Crystal & Space group & Case & Functional & Remark & Result & measured \\
\hline
Ruddlesden-Popper rubidium tetrachlorocadmate & - & - & PBEsol & - & lattice parameter a 5.194 Å; c-axis lattice parameter 16.01 Å & a = 5.195, c = 16.13 Å (single crystal, 295 K, single-crystal X-ray diffraction) \\
Cs1 F3 Hg1 & P4/mmm & neutral V_Hg, in-plane strain: -1.2% biaxial, plane: (001), cell size: 30 atoms, μi = μi(pure element) & PBEsol & doubtful & energy of formation 2.64 eV & - \\
hexagonal gallium telluride & - & 2D slab, 1-layer & LDA & - & cleavage energy 0.15 J/m2 & - \\
Al2 Se1 Te1 & - & 2D slab & PBEsol & doubtful & ionisation energy 5.22 eV & - \\
RuNiSi2 & Pmn21 & (010) surface, 16.4 Å film & LDA & doubtful: it includes the strain energy of another functional's geometry & surface formation energy 3.22 J/m2 & - \\
TiAl (titanium aluminide) & P-6m2 & (11-20) surface, 7.2 Å thick film & PBE & - & mean nearest-neighbor separation 2.752 Å; separation of the film's two opposite outermost atomic planes 5.569 Å; shortest nearest-neighbor distance 2.711 Å & - \\
In1 N4 Ti3 & Pm-3m & S_N (next to 6 Ti), sublattice concentration 1/16 & LDA & - & DOS near EF (about ±0.4 eV) 0.375 states/eV per atom & - \\
Pb2Cd2Sn2TeSe5 & Cm & - & PBE & doubtful: it includes the strain energy of another functional's geometry & alloy formation enthalpy from the Cm parent compounds PbCdSnTe3 and PbCdSnSe3 2.713 meV atom⁻¹ & - \\
CuPt-ordered InGaSb2 & - & - & PBE+D3 & doubtful: it includes the strain energy of another functional's geometry & heat of formation -0.12 eV atom⁻¹ & - \\
IrCo & P63/mmc & (10-10) surface, 4.6 Å film & PBE & not the ground state; doubtful & net magnetic moment μ 1.08 μB/atom & - \\
Pd1 Pt1 Si2 Ti2 & Pmn21 & (100) surface, 7.6 Å thick film & revTPSS & doubtful: it includes the strain energy of another functional's geometry & surface formation energy 2.56 J/m2 & - \\
N8 Pb3 Si3 & P-6 & - & PBEsol & doubtful: it includes the strain energy of another functional's geometry & heat of formation -0.05 eV atom⁻¹ & - \\
N2 Ti1 Zr1 & R-3m & - & PET-OMAD-S (machine-learned potential) & - & average volume per atom 10.5 Å^3/atom & - \\
As1 Ga1 In1 Sb1 & P3m1 & (11-20) surface, 8.7 Å thick film & PBE & - & mean nearest-neighbor separation 2.572 Å; separation of the film's two opposite outermost atomic planes 7.129 Å; shortest nearest-neighbor distance 2.448 Å & - \\
CrSi (chromium monosilicide) & P63/mmc & - & SevenNet-0 (machine-learned potential) & - & heat of formation 0.39 eV atom⁻¹ & CrSi (P213): formation enthalpy = -53.3 kJ/mol (298 K, Knudsen effusion mass spectrometry) \\
Cd1 O3 Zn2 & P63mc & neutral V_O (next to 1 Cd and 3 Zn), calculated in a cell of 36 atoms & HSE06@PBE & - & calculated largest spacing between adjacent energy levels near the Fermi level 1.234 eV; calculated electronic gap between occupied and empty levels 1.234 eV & - \\
Pb2SSe & P4/nmm & (100) surface, 8.6 Å film & PW91 & - & E_vac − E_CBM 3.50 eV & - \\
In3Ga2P3As2 & R3m & - & MACE-MPA-0 (machine-learned potential) & - & lowest optical phonon frequency at Γ (imaginary shown as negative) 38.02 cm^-1 & - \\
Hf1 S1 Se3 Zr1 & Pm & - & PBE+D3(BJ) & - & mean interlayer distance 6.002 Å & - \\
NbSSe & Pm & Bi substituting for Nb (next to 2 S and 4 Se), 8.33% Bi & r2SCAN+D3(BJ) & - & lattice parameter a 5.983 Å; cell length b 3.435 Å; c-axis lattice parameter 6.583 Å; doped-site bond distance d_avg, averaged over the 6 nearest neighbours 2.802 Å; volume change per atom 2.853 % & - \\
Bi1 Ge1 Sb1 Te4 & R3m & 2D slab, 1-layer & LDA & doubtful: it includes the strain energy of another functional's geometry & cleavage energy 0.30 J/m2 & - \\
Ba1 Cl2 F2 Sr1 & Imma & I_Cl (9-fold site), sublattice concentration 1/8 & PBE & - & energy of substitution 1.49 eV & - \\
Co1 Ni1 Si2 & Pmc21 & (110) surface, 8.2 Å thick film & r²SCAN & - & work function Φ 4.52 eV & - \\
Au (gold) & - & (111) surface, 4.7 Å thick film & rSCAN & doubtful: it includes the strain energy of another functional's geometry & surface formation energy 0.70 J/m2 & Au (Fm-3m): mean surface energy = 1.4 J/m² (solid-vapor) \\